DFT results

crystal & space group & theory & mean atomic volume [A^3/atom] & lab value \\
\hline
NbVB3 & Cmcm & DFT (r2SCAN) & 9 & - \\
NaFePdF6 & P312 & r2SCAN+U & 14 & - \\
As$_{2}$U & No. 129 & DFT (r2SCAN) & 22 & volume = 21.15 Å³/atom (diffraction) \\
I & No. 64 & DFT (PBE) & 52 & - \\
CrRb$_{2}$Se$_{2}$ & No. 72 & DFT (r2SCAN) & 33 & - \\
KO$_{3}$Re & No. 221 & DFT (PBE) & 12 & - \\
Li$_{2}$O$_{2}$Zn & No. 14 & DFT (r2SCAN) & 9 & - \\
LiNiZn$_{2}$ & No. 225 & DFT (r2SCAN) & 12 & - \\